Calculations on CrInMgO4 in Imma with r²SCAN yield a volume of 11.6 Å3/atom.

With r2SCAN+D4, we obtain for Nb5S4 in I4/m a volume of 17.1 Å3/atom.

Calculations on molybdenum tetraphosphide in C2/c with GGA-PBEsol yield a volume of 15.9 Å3/atom.

Calculations on cubic germanium(II) selenide with r2SCANh yield a volume of 22.2 Å3/atom. As measured, GeSe (Pnma) has a volume of 22.57 Å³/atom (diffraction).